Simulation summary

PBE predicts that Ca3Ni7B2 (R-3m) has a bulk elastic modulus of 104 GPa.
r2SCAN+rVV10 gives triclinic WSn2O3F4 (P-1) (no spin) a ρ of 5.23 g/cm3 and a cohesive energy of 5.02 eV per atom.
r2SCAN+U gives CaFe2O4 (P21) a mean atomic volume of 14 Å³/atom.
r2SCAN gives orthorhombic BeTa4B7 (Cmm2) a ΔE_f of -0.7 eV per atom.
r2SCAN+U+rVV10 predicts that calcite-type VBO3 has a ΔE_f of -2.6 eV per atom.
DD-RSH-CAM with spin-orbit coupling predicts that GaAlAs2 (R3m) has a theoretical DD-RSH-CAM direct–fundamental gap difference E_g,dir − E_g of 0.02 eV.
HSE06 gives orthorhombic Y2BaO4 (Cmcm) a theoretical direct band gap of 4.44 eV.
HSE06 predicts that orthorhombic LiBO2 (Cmc21) has a net magnetization of 0.0 μ_B/atom.
r2SCAN gives tetragonal Zn4Mg3Pr (P4/mmm) a mean atomic volume of 20 Å³/atom.
r2SCAN gives orthorhombic RbPO3 (Pnma) a ΔE_f of -2.4 eV per atom. In the lab, RbPO3 (P21/c) shows a formation enthalpy of -1237 kJ/mol (298.15 K, National Bureau of Standards evaluation of decomposition pressures).
r2SCAN predicts that K2Li3AsTe (R-3m) has a mean atomic volume of 33 Å³/atom.
r2SCAN+rVV10 gives tetragonal TcLa2O4 (I4/mmm) a mean atomic volume of 15 Å³/atom.
HSE06 predicts that monoclinic Sc2O6S (C2/c) has a theoretical direct band gap of 5.75 eV.
r2SCAN+U+V gives triclinic MnCuF4 (P1) (element: Cu) a mean Hubbard parameter U from r2SCAN linear-response calculations of 6.30 eV and a metal–ligand ⟨V⟩ (LR, r2SCAN) of 0.89 eV.
r2SCAN, on the structure from HSE06+D3, of the electrons alone, at long wavelengths predicts that orthorhombic BiLaS3 (Pnma) has a n (r²SCAN) of 3.112 and a r²SCAN-calculated refractive index anisotropy Δn of 0.137.
r2SCAN predicts that cubic PbIn3Au2 (Pn-3m) has a mean atomic volume of 25 Å³/atom.